DFT results

| Crystal | Space group | Case | Method | Remark | Calculated band gap [eV] | experimental value |
|---|---|---|---|---|---|---|
| L12 Pt3In | Pm-3m | (111)-plane biaxial strain: -0.8% | DFT (LDA) | - | 0.00 | unstrained Pt3In (Cu3Au type, Pm-3m): band gap = 0 eV (a metal, no gap) |
| CaNi2Si | P63/mmc | - | DFT-HSE06 | - | 0.00 | - |
| K2HgSe | Fm-3m | - | M06-SX | - | 2.49 | - |
| calcium selenide | P63/mmc | - | DD-r2SCANH | - | 3.92 | CaSe (Fm-3m): band gap = 3.85 eV |
| Ta2GeSi3 | Cm | using the W2GeSi3 cell parameters | r2SCAN+SOC | - | 0.00 | unstrained TaGe0.5Si1.5 (alloy): band gap = 0 eV (metallic, no gap) |
| SnGe4C | I-4m2 | (001)-plane biaxial strain: -0.75% | DFT-HSE06 | - | 0.00 | - |
| NaSbSe2 | R-3m | - | WC | - | 0.56 | NaSbSe2 (Fm-3m): band gap = 1.3 eV (298 K, approximate) |
| LuGaO3 | R32 | - | TASK | - | 4.85 | - |
| GaAlAs2 | I-42d | on the lattice of GaAlP2 | DFT-HSE06 | - | 1.86 | - |
| CoPtF6 | R-3 | (10-10)-plane biaxial strain: +0.8% | DFT-HSE06 | doubtful: two programs disagree under PBEsol | 3.68 | - |
| AuBO2 | Cc | - | GW (G₀W₀@r2SCAN) | - | 2.73 | - |
| InGaAlAs3 | C2221 | - | DD-PBE0+SOC | - | 1.01 | - |